Calculated properties

crystal & space group & system & functional & result & observed \\
\hline
TiFe2C & Fm-3m & - & MACE-MPA-0 (machine-learned potential) & bulk modulus 429 GPa & - \\
trigonal GaAlPSb & P3m1 & under biaxial strain of +3% in the (0001) plane & DFT-PBEsol & computed bandgap 0.00 eV & - \\
trigonal magnesium zinc oxide (Mg$_{2}$ZnO$_{3}$) & P-3m1 & under biaxial strain of -1.2% in the (0001) plane & DFT-r2SCAN & electron effective mass 0.35 m₀ & - \\
TiGe2O6 & C2 & +3% uniaxial strain along [001] & DFT-PBEsol & mean atomic volume 15.6 A^3/atom & - \\
Cu3Cd3P4 & P-43m & on the lattice of Cu3Zn3P4 & TPSS & density of states N(E) averaged over approximately E$_{F}$ ± 0.2 eV 0.432 states/eV per atom & - \\
orthorhombic CuPd$_{5}$P$_{2}$As$_{2}$ & Fmm2 & under biaxial strain of +2.4% in the (010) plane & DFT-PBEsol & cell parameter a 7.867 Å; lattice constant b 7.948 Å; unit cell dimension c 11.26 Å; density 7.618 g/cc; average nearest-neighbor distance ⟨d$_{NN}$⟩ 2.384 Å; shortest bond length from Cu to its first coordination sphere 2.346 Å & - \\
WZ AlAs & - & - & DFT-PBEsol & mean atomic volume 22.8 A^3/atom & AlAs (F-43m): volume 22.67 Å³/atom (diffraction) \\
In3GaSe4 & P3m1 & - & DFT (LDA) & ΔH$_{f}$ -0.49 eV per atom & - \\
hexagonal scandium indium aluminum oxide (Sc$_{2}$InAlO$_{6}$) & P-6m2 & same cell size and shape as Sc$_{2}$GaAlO$_{6}$ & DFT-r2SCAN & electron effective mass 0.67 m₀ & - \\
monoclinic KO$_{3}$Cl & - & +0.75% [100]/[010] shear strain & DFT-PBEsol & frequency of the lowest Γ-point optical mode (negative values denote imaginary frequencies) 52.46 cm⁻¹; one-third of the trace of the high-frequency dielectric tensor 2.313; directionally averaged long-wavelength refractive index 1.521 & unstrained KO3Cl (monoclinic, P21/m): refractive index 1.409 (at 589 nm, lower of two listed indices) \\
hexagonal BaHCl & P6$_{3}$/mmc & - & HSE03 & computed bandgap 3.96 eV & - \\
Nb3W3C2N4 & Cm & +2.25% biaxial strain in the (001) plane & DFT-r2SCAN & computed bandgap 0.00 eV & - \\
orthorhombic niobium tungsten molybdenum silicide (NbW$_{2}$MoSi$_{8}$) & Cmmm & under biaxial strain of +3% in the (100) plane & DFT-PBEsol & mean atomic volume 14.3 A^3/atom & - \\
tetragonal intermetallic RuNiAl$_{2}$ & P4/mmm & under biaxial strain of +1.6% in the (001) plane & DFT-PBE & mean atomic volume 13.2 A^3/atom & - \\
tetragonal YH$_{2}$F & P4/mmm & - & vdW-DF-C09 & stiffness matrix element C33 224.3 GPa; stiffness matrix element C44 6.60 GPa & - \\
trigonal WSTe & P-3m1 & - & PBE+D3(BJ) & mean atomic volume 20.7 A^3/atom & - \\